Q: What does PET-OMAD-S (machine-learned potential) give for D022 NbPd3 (space group I4/mmm) (-1.5% (110) biaxial strain)?
A: The volume is 14.7 Å³ per atom.
When unstrained NbPd3 (I4/mmm) is measured, the volume is 14.90 Å³/atom (diffraction).

Task: estimate the r2SCAN meta-GGA result for intermetallic Hf8Pt (space group I4/mmm).
Answer: lattice constant a 10.69 Å, lattice constant c 3.298 Å, density 14.29 g/cm³ and mean distance to the nearest neighbour 2.955 Å